At the DFT (LDA) level, RbVMnO6 (Imma) (under biaxial strain of +0.75% in the (100) plane) shows an a-axis length of 6.691 Å, a lattice constant b of 6.942 Å, a unit-cell parameter c of 9.692 Å, a density of 4.239 g/cc, a mean distance to the closest neighbouring atom of 1.929 Å and a distance from manganese to the closest atom in its first coordination shell of 1.765 Å. According to DFT-PBE, GeTiO3 (Pm-3m) has an a-axis length of 3.882 Å, a density of 4.781 g/cc and a mean distance to the closest neighbouring atom of 2.102 Å. According to DFT-PBE, In5AlSb6 (Cm) (+1.5% uniaxial strain along [010]) has an a-axis length of 23.98 Å, a lattice constant b of 4.721 Å, a unit-cell parameter c of 7.984 Å, a density of 5.170 g/cc, a mean distance to the closest neighbouring atom of 2.817 Å and a distance from antimony to the closest atom in its first coordination shell of 2.718 Å. At the DFT-PBE level, MgCd3Zn3O7 (Cm) (uniaxial strain ∥ [001]: +0.8%) shows an a-axis length of 14.86 Å, a lattice constant b of 3.393 Å, a unit-cell parameter c of 8.472 Å, a density of 5.603 g/cc, a mean distance to the closest neighbouring atom of 2.061 Å and a distance from zinc to the closest atom in its first coordination shell of 1.992 Å. At the DFT-PBE level, Li2TaNbS6 (R3) (under biaxial strain of +1% in the (0001) plane) shows an a-axis length of 6.382 Å, a unit-cell parameter c of 16.81 Å, a density of 4.033 g/cc, a mean distance to the closest neighbouring atom of 2.379 Å, a distance from niobium to the closest atom in its first coordination shell of 2.332 Å and a longest Nb bond length in the first coordination shell of 2.635 Å. According to DFT-PBEsol, PbSnSSe (R3m) (at 2 GPa) has an a-axis length of 4.144 Å, a unit-cell parameter c of 20.29 Å, a density of 7.212 g/cc, a mean distance to the closest neighbouring atom of 2.893 Å, a distance from tin to the closest atom in its first coordination shell of 2.852 Å and a longest Sn bond length in the first coordination shell of 2.937 Å. According to PBE+U, GdAu4B (P6/mmm) has an a-axis length of 5.802 Å and a unit-cell parameter c of 7.621 Å. According to DFT-PBEsol, Mn6RuPd (P-6m2) (under biaxial strain of -0.75% in the (0001) plane) has an a-axis length of 5.077 Å, a unit-cell parameter c of 4.002 Å, a density of 9.983 g/cc, a mean distance to the closest neighbouring atom of 2.401 Å, a distance from ruthenium to the closest atom in its first coordination shell of 2.541 Å and a longest Ru bond length in the first coordination shell of 2.544 Å. At the DFT-PBE level, ErCoIn4 (Pmma) shows an a-axis length of 8.500 Å, a lattice constant b of 4.269 Å and a unit-cell parameter c of 7.254 Å. According to DFT-PBEsol, W6Mo (Fmmm) (under biaxial strain of +2% in the (010) plane) has an a-axis length of 3.213 Å, a lattice constant b of 4.384 Å, a unit-cell parameter c of 31.86 Å, a density of 17.75 g/cc, a mean distance to the closest neighbouring atom of 2.718 Å and a distance from tungsten to the closest atom in its first coordination shell of 2.718 Å. According to DFT-PBE, In2PAs (P3m1) has an a-axis length of 4.285 Å, a unit-cell parameter c of 7.044 Å, a density of 4.974 g/cc and a mean distance to the closest neighbouring atom of 2.610 Å. At the DFT-PBE level, LaZnSbO (P4/nmm) shows an a-axis length of 4.246 Å, a unit-cell parameter c of 9.653 Å, a density of 6.527 g/cc and a mean distance to the closest neighbouring atom of 2.580 Å. In the lab, it shows a = 4.227, c = 9.538 Å (ZrCuSiAs type, tetragonal, 300 K, X-ray diffraction). At the DFT-r2SCAN level, Sc2AlP3 (P-6m2) (at 5 GPa) shows an a-axis length of 3.621 Å, a unit-cell parameter c of 9.251 Å, a density of 3.316 g/cc and a mean distance to the closest neighbouring atom of 2.584 Å. At the DFT-PBE level, Zn2SnSe2Te (P3m1) (at 1.5 GPa) shows an a-axis length of 4.058 Å, a unit-cell parameter c of 11.12 Å, a density of 5.602 g/cc, a mean distance to the closest neighbouring atom of 2.597 Å and an avg. NN distance at the Zn site (6 neighbors) of 2.997 Å. According to DFT-PBEsol, Ni6AuCu2Sn3 (P-3m1) (under biaxial strain of -1% in the (0001) plane) has an a-axis length of 4.169 Å, a unit-cell parameter c of 10.48 Å, a density of 10.87 g/cc, a mean distance to the closest neighbouring atom of 2.543 Å, a distance from tin to the closest atom in its first coordination shell of 2.535 Å and a longest Sn bond length in the first coordination shell of 3.013 Å. At the DFT-PBEsol level, Sr2CaTi3O9 (P4/mmm) (at 4.5 GPa) shows an a-axis length of 3.850 Å, a unit-cell parameter c of 11.54 Å, a density of 4.881 g/cc, a mean distance to the closest neighbouring atom of 2.078 Å, a distance from strontium to the closest atom in its first coordination shell of 2.722 Å and a longest Sr bond length in the first coordination shell of 2.744 Å. According to DFT-PBEsol, HfZrC2 (P4/mmm) has an a-axis length of 3.280 Å, a unit-cell parameter c of 4.637 Å, a density of 9.778 g/cc and a mean distance to the closest neighbouring atom of 2.319 Å. At the DFT-PBE level, LiFeC2O6 (R32) (uniaxial strain ∥ [0001]: +0.75%) shows an a-axis length of 4.630 Å, a unit-cell parameter c of 16.36 Å, a density of 2.998 g/cc, a mean distance to the closest neighbouring atom of 1.470 Å, a distance from carbon to the closest atom in its first coordination shell of 1.296 Å and a longest C bond length in the first coordination shell of 1.296 Å. According to DFT-PBE, Pb2TiSnO6 (Pmm2) (under biaxial strain of +1% in the (010) plane) has an a-axis length of 4.074 Å, a lattice constant b of 7.946 Å, a unit-cell parameter c of 4.320 Å, a density of 8.037 g/cc, a mean distance to the closest neighbouring atom of 2.065 Å and a distance from oxygen to the closest atom in its first coordination shell of 1.754 Å. According to DFT-PBEsol, Zr2GeSiO8 (I-4) (under biaxial strain of -2% in the (001) plane) has an a-axis length of 4.702 Å, a unit-cell parameter c of 10.69 Å, a density of 5.775 g/cc, a mean distance to the closest neighbouring atom of 1.769 Å, a distance from oxygen to the closest atom in its first coordination shell of 1.651 Å and a longest O bond length in the first coordination shell of 1.755 Å. According to DFT-PBEsol, ScBiO3 (Cc) has an a-axis length of 9.834 Å, a lattice constant b of 5.783 Å, a unit-cell parameter c of 10.02 Å, a density of 7.423 g/cc, a mean distance to the closest neighbouring atom of 2.106 Å and an angle between the a and c axes of the conventional cell of 108.5 °. According to rVV10, Al2B2N3P (P-6m2) has an a-axis length of 3.226 Å, a unit-cell parameter c of 13.98 Å, a density of 1.959 g/cc and a mean distance to the closest neighbouring atom of 1.862 Å. According to PBE+D3(BJ), LiVNBr (P-6m2) (at 2 GPa) has an a-axis length of 3.002 Å, a unit-cell parameter c of 12.35 Å, a density of 5.231 g/cc, a mean distance to the closest neighbouring atom of 2.185 Å, a distance from vanadium to the closest atom in its first coordination shell of 2.094 Å and a longest V bond length in the first coordination shell of 2.512 Å. At the DFT-PBEsol level, MnFe3 (Pmm2) (under biaxial strain of -0.8% in the (010) plane) shows an a-axis length of 2.418 Å, a lattice constant b of 3.872 Å, a unit-cell parameter c of 4.184 Å, a density of 9.431 g/cc, a mean distance to the closest neighbouring atom of 2.384 Å and a distance from manganese to the closest atom in its first coordination shell of 2.386 Å.